- orthorhombic NbW₂Mo₃ intermetallic (Amm2): PBEsol electrical resistivity at 300 K 4.8 μΩ-cm
- monoclinic MgHg₅Se₂Te₄ (Cm), at 2 GPa: r2SCAN mean atomic volume 31.6 A^3/atom
- fcc Au: AM05 mean atomic volume 16.9 A^3/atom [experimental value: volume = 16.96 Å³/atom (diffraction)]
- tetragonal lanthanum yttrium aluminum nitride La₂YAlN (P4/mmm): v2-sregTM electronic density of states near the Fermi level (within about 0.4 eV) 0.522 states/eV per atom
- Ru3As7P5 (P1), +3% uniaxial strain along [010], other dimensions held: PBEsol (remark: doubtful) total (electronic + ionic) dielectric constant 26.8
- cubic TaMnIrAl intermetallic (F4̄3m): PBEsol (remark: without LO-TO splitting) top zone-centre optical mode 318 cm-1
- trigonal WReS₃Se (P3m1): vdW-DF3-opt1 electronic density of states near the Fermi level (within about 0.2 eV) 0.425 states/eV per atom
- YbWO4 (Cmmm): PBEsol (remark: doubtful) theoretical density 9.179 g/cm3, average nearest-neighbour interatomic distance 1.978 Å, unit cell dimension c 3.105 Å
- cubic NbRh₇ intermetallic (Fm3̄m): rev-vdW-DF2 computed E_g 0.00 eV
- orthorhombic La₄Ni₄As₂SbP (Imm2): vdW-DF2 mean atomic volume 23.0 A^3/atom
- trigonal Ti₃S₂Se₄ (P3m1), (0001)-plane biaxial strain: +1%: optB88-vdW computed E_g 0.00 eV
- trigonal ordered ZnS₀.₈Te₀.₂ (P3m1), ε_[11̄00] = -3%, uniaxial: PBEsol (remark: without LO-TO splitting) top zone-centre optical mode 340 cm-1